Computed values

When SrCa₃Ti₄O₁₂ (No. 38) is calculated with DFT-LDA (remark: doubtful: it includes the strain energy of another functional's geometry), the E_form is -3.6 eV per atom.
We ran DFT (PBEsol) on V₆Ru₇ (No. 166) (+1.5% strain applied along the [0001] axis) and found that its density of states within about 0.4 eV of the Fermi energy is 1.044 states/eV per atom, its strain energy per atom is 2.505 meV per atom and its uniaxial stress (+ tensile, − compressive) is 4.677 GPa.
We ran PET-OMat-S (machine-learned potential) on YSc₂GaN₄ (No. 47) (remark: without LO-TO splitting) and found that its highest-frequency Γ mode without LO–TO splitting is 597 1/cm.
When LiCaBN2 (I-4m2) is calculated with HSE06 hybrid DFT, the E_form is -1.0 eV per atom.
We ran HSE06 hybrid DFT on YAuOS (No. 67) (+2% biaxial strain parallel to (001)) and found that its calculated E_gap is 1.2 eV.
We ran r2SCAN meta-GGA on ZrTa₄Mo (No. 38) (-3% biaxial strain parallel to (010)) and found that its V/N is 18 Å³/atom.
We ran r2SCAN meta-GGA on Ge₁₀Sn₃SiC₂ (No. 8) (under uniaxial strain of +3.6% in the [010] direction, other dimensions fixed) and found that its mean nearest-neighbour (NN) spacing is 2.287 Å, its shortest center-to-vertex distance in the Si coordination polyhedron is 2.028 Å and its maximum distance from Si to its first-shell neighbors is 2.028 Å.
We ran MS2 on Sr2Lu2O5 (P4/mmm) (remark: doubtful: it includes the strain energy of another functional's geometry) and found that its E_form is -3.2 eV per atom.
We ran r2SCAN meta-GGA on CaPb2Te3 (P-3m1) and found that its elastic Debye temperature θ_D is 195.2 K.
We ran BEEF-vdW on ordered GaTe₀.₅S₀.₅ (No. 164) (-1.6% strain applied along the [11̄00] axis) and found that its strain energy per atom is 1.459 meV per atom and its uniaxial stress (+ tensile, − compressive) is -1.065 GPa.
We ran HSE12 on Ga3AlN3P (R3m) (Cm order with 50% unlike pairs) and found that its calculated E_gap is 1.2 eV.
When LaZnGe (P63/mmc) is calculated with WC, the C33 is 112.0 GPa, the C44 is 62.68 GPa, the VRH Poisson's ratio is 0.207, the longitudinal wave velocity of the polycrystalline aggregate is 4.824 km s⁻¹, the speed of sound (shear waves, polycrystal) is 2.933 km s⁻¹ and the elastic Debye temperature θ_D is 342.1 K.
We ran MACE-MPA-0 (machine-learned potential) on GaBiTe2 (R-3m) and found that its V/N is 32 Å³/atom.
When ZrWCoSi₂ (No. 119) is calculated with MACE-MPA-0 (machine-learned potential), the minimum optical phonon frequency ω_min at the Γ point (imaginary modes negative) is 91.35 1/cm.
When NbRu2Al (Fm-3m) is calculated with r2SCAN meta-GGA, the a is 6.155 Å, the mass density is 9.171 g cm⁻³ and the mean nearest-neighbour (NN) spacing is 2.665 Å. Measurements on it find a = 6.15 Å (295 K, powder X-ray diffraction).
When W₃MoSe₄Te₄ (No. 8) is calculated with r²SCAN+D3(BJ), the shortest center-to-vertex distance in the Mo coordination polyhedron is 2.538 Å and the maximum distance from Mo to its first-shell neighbors is 2.713 Å.
We ran DFT-LDA on VPd2Au (R-3m) (remark: doubtful: it includes the strain energy of another functional's geometry) and found that its energy difference ΔE with respect to the P4/mmm phase is 69.81 meV per atom.
We ran DFT (PBEsol) on MoNbGe₂ (No. 187) (under 5 GPa pressure) (remark: doubtful) and found that its 589 nm extinction coefficient is 1.989.
We ran r2SCAN meta-GGA on Cu₃AgPb₂Te₆ (No. 1) (+1.5% strain applied along the [001] axis) and found that its maximum distance from Te to its first-shell neighbors is 2.993 Å and its mean ε_trans is -0.521 %.
We ran r2SCAN meta-GGA on TiAu₂Zn (No. 123) (at the lattice parameters of TiAu₂Al) and found that its mean nearest-neighbour (NN) spacing is 2.762 Å and its average distance from the Zn site to its 12 nearest neighbors is 2.850 Å.
When γ-dinickel orthosilicate is calculated with HSE06 hybrid DFT, the calculated E_gap is 4.6 eV.
When Zn₃STe₂ (No. 44) is calculated with EV93 (remark: doubtful), the harmonic mean of the directional hole effective masses is 0.294 m_e.
We ran SevenNet-0 (machine-learned potential) on Re₄CrSi₃ (No. 140) (remark: without LO-TO splitting) and found that its highest-frequency Γ mode without LO–TO splitting is 380 1/cm.
We ran HSE06 hybrid DFT on ordered Al₀.₂₅Ga₀.₇₅N (No. 25) and found that its calculated E_gap is 3.5 eV. Measurements on Al0.25Ga0.75N (alloy) find an optical gap of 4.2 eV (film, nanostructure, 10 K, approximate absorption edge, waveguide layer in GaN quantum dot heterostructure, photoluminescence excitation).
We ran BEEF-vdW on Fe₂Co₂Al₇ (No. 12) and found that its calculated E_gap is 0.0 eV.
When HfIrGa5 (P4/mmm) is calculated with DFT (PBEsol), the B_0 is 125 GPa.
When C₁₄H₄S₁₂ (No. 2) (-1.2% biaxial strain parallel to (010)) is calculated with r²SCAN+D3(BJ), the m_e* is 2.36 m_e.
When TiWCo9Cu (R3m) (+0.75% uniaxial strain along [1-100]) is calculated with DFT (PBEsol), the density of states within about 0.4 eV of the Fermi energy is 1.095 states/eV per atom, the degree of spin polarisation around E_F is -46.15 %, the largest atomic spin magnetic moment is 1.359 μ_B, the strain energy per atom is 0.540 meV per atom and the uniaxial stress (+ tensile, − compressive) is 2.077 GPa.
We ran MS1 on MnBr2 (C2/m) and found that its calculated E_gap is 2.8 eV. Experimentally, MnBr2 (P-3m1) has a band gap of 4.4 eV (film, 1 layer, 1.7 K, scanning tunnelling spectroscopy).
We ran DFT-LDA on Pb₃STeSe (No. 12) (+2.4% (100) biaxial strain, out-of-plane dimension fixed) and found that its m_e* is 0.13 m_e.
We ran SevenNet-0 (machine-learned potential) on CaLaFe₄Pb₄ (No. 123) and found that its minimum optical phonon frequency ω_min at the Γ point (imaginary modes negative) is -49.49 1/cm.
We ran rVV10 on Al₂B₄N₃As₃ (No. 38) and found that its harmonic mean of the directional hole effective masses is 0.403 m_e.